VK3O4 in I-42m | r2SCAN+rVV10 | volume per atom 18.1 A^3/atom [expt.: volume 17.82 Å³/atom (diffraction)]
Al2CuV in P4/mmm | r²SCAN | volume per atom 13.5 A^3/atom
CoTi7V16O32 in I-42m | r2SCAN+U | volume per atom 11.0 A^3/atom
WSn7O16 in Immm | PBEsol | volume per atom 12.3 A^3/atom
ordered ZnGe0.9375Si0.0625O3 in R3 | r2SCANh | volume per atom 9.7 A^3/atom
Mg3As2O8 in R-3m | r²SCAN | volume per atom 10.6 A^3/atom
Rb2Zn3F8 in C2/m | r2SCAN+rVV10 | volume per atom 15.9 A^3/atom
MoAl7Ag8O16 in P-3m1 | r²SCAN | volume per atom 11.4 A^3/atom
Ga2Cu4Ca in P4_2/mnm | r²SCAN | volume per atom 15.2 A^3/atom
V3Ti2Li4O10 in P-1 | r2SCAN+U | volume per atom 9.6 A^3/atom
Ga3Fe2Mn4 in I4/mmm | r²SCAN | volume per atom 13.7 A^3/atom
HfTl2O3 in P2_1/m | r²SCAN | volume per atom 19.7 A^3/atom
ordered Sn0.5Ge0.5Te in R3m, without spin polarization | r²SCAN | volume per atom 30.5 A^3/atom
ZrCaN2 in R-3m | r2SCANh | volume per atom 13.2 A^3/atom
WHfLi2O6 in Pc | r²SCAN | volume per atom 10.9 A^3/atom
V3CAs in Cmcm | PBEsol | volume per atom 11.7 A^3/atom [expt.: volume 12.21 Å³/atom (diffraction)]
W7Zr24N48Se in Cm | r²SCAN | volume per atom 12.5 A^3/atom
V2TcRu in Fm-3m | r²SCAN | volume per atom 13.5 A^3/atom
NbHfB2 in Amm2 | LDA | volume per atom 11.7 A^3/atom
In32PdAs7P24 in Cm | r2SCAN+rVV10 | volume per atom 26.1 A^3/atom
Mg3Ba2Si4 in C2/m | r²SCAN | volume per atom 24.3 A^3/atom
Sc39N34 in P-3m1 | r²SCAN | volume per atom 12.3 A^3/atom
Pd3Ca2 in Immm | r²SCAN | volume per atom 20.9 A^3/atom
YCuSi2 in Cmcm | r²SCAN | volume per atom 16.8 A^3/atom